| Crystal | Symmetry | System | Method | Remark | Result | observed |
|---|---|---|---|---|---|---|
| ordered Mg₀.₂Cd₀.₄Hg₀.₄Te | Imm2 | (010)-oriented surface, film thickness 9.2 Å | HSE12s | - | ionization energy 5.70 eV | - |
| SrTiO₃ | P2₁/m | - | DFT-PBEsol | - | calculated smallest direct gap 4.099 eV | SrTiO3 (cubic perovskite, Pm-3m): smallest direct gap 3.77 eV (single crystal, 300 K, spectroscopic ellipsometry) |
| RhPt₂Al₄ | R-3m | (0001)-oriented surface, film thickness 13.7 Å | TM | - | calculated band gap 0.00 eV | - |
| Ti₅Sb₃ | P6₃/mcm | W_Ti center (8-fold site), site fraction 1/20 | DFT-PBEsol | - | substitution energy 1.90 eV | - |
| Ta₄Rh | - | (110)-oriented film, t_film ≈ 10 Å, surface ∥ parent {310}_cubic, outermost Ta → V | TASK | - | net magnetic moment 0.76 μB/atom | - |
| CaYIrZn | C2 | - | DFT-HSE06 | - | density of states within about 0.4 eV of the Fermi level 0.505 states/eV per atom | - |
| UOs2Si2 | Fmmm | Bi substituting for Si, 1 in 16 | DFT-PBEsol | - | substitution energy 3.77 eV | - |
| Cs₃PS₃ | R3m | Liᵢ⁰ center, supercell size: 56 atoms | DFT-PBEsol | - | net spin moment of the cell 1 μB; largest spin moment on one atom 0.276 μB | - |
| Pd13Si2 | P-1 | As substituting for Si, 1 in 4 | DFT-HSE06 | - | density of states within about 0.4 eV of the Fermi level 0.457 states/eV per atom | - |
| InGaWO₆ | P-42₁m | (100)-oriented surface, film thickness 4.7 Å | DFT-PBEsol | - | ionization energy 7.54 eV | - |
| Pt₇Ag₆ | R-3m | Vac_Ag⁰ center (16-fold site), silver-rich, 52 atoms/cell | vdW-DF-cx | doubtful: it includes the strain energy of another functional's geometry | formation energy 1.58 eV | - |
| TiMoCoAl | F-43m | Nb_Ti center, doped with 25% niobium | DFT-PBEsol | - | lattice constant a 6.084 Å; mean distance from the doped site to its 8 nearest neighbours 2.654 Å; change in volume per atom 0.745 % | - |
| Cu₃SbTe₄ | I-42m | (100)-oriented surface, film thickness 6.0 Å | DFT-r2SCAN | - | mean distance to the nearest neighbour 2.594 Å; distance between the film's outermost nuclei 6.209 Å; shortest distance between two atoms 2.534 Å | - |
| SrMg₄Zn | Pmma | Ag_Mg center (next to 6 Mg, 4 Sr and 2 Zn), site fraction 1/16 | DFT-PBEsol | - | density of states within about 0.4 eV of the Fermi level 0.490 states/eV per atom | - |
| ordered Hf₀.₅Zr₀.₅N | P-6m2 | Nb_Hf center, site fraction 1/9 | DFT-PBEsol | - | density of states within about 0.4 eV of the Fermi level 0.263 states/eV per atom | - |
| TiV₂C₂ | R-3m | - | DFT-HSE06 | - | density of states within about 0.2 eV of the Fermi level 0.239 states/eV per atom | - |
| Ag3Cu2 | R-3m | neutral Ag vacancy (next to 9 Ag and 3 Cu), 35-atom cell, Ag-rich | AM05 | doubtful: it includes the strain energy of another functional's geometry | formation energy 1.10 eV | - |
| VCr4Al | P4/mmm | (101) surface, 8.2 Å film | DFT-r2SCAN | doubtful: the run may have ended in a false, metastable or unconverged electronic or spin state | work function 4.03 eV | - |
| ordered PtS₀.₅Se₁.₅ | Pm | freestanding sheet, layer count 1 | HSE06+BSE | - | binding energy of the lowest direct exciton 0.516 eV; energy of the lowest bright exciton 1.744 eV | - |
| ordered Mg₀.₅Hg₀.₅S | I-42d | - | DFT-r2SCAN | - | lattice constant a 5.772 Å; lattice constant c 11.64 Å | - |
| Ge₃Si₁₁ | Cm | - | DFT-r2SCAN | - | formation energy 0.01 eV/atom | - |
| Ti3Mo3Al2 | R32 | (10-10) surface, 6.1 Å film | DFT-r2SCAN | - | surface energy 2.37 J/m2 | - |
| Rh3P2 | C222 | S substituting for P, 1 in 12 | DFT-PBEsol | doubtful: it relaxed to a cell whose proportions differ from the given one's by over 8% | substitution energy 0.65 eV | - |
| RbNaCdO₂ | C2/c | - | DFT-PBEsol | - | lowest optical phonon at the zone centre (negative if imaginary) 30.61 cm⁻¹ | - |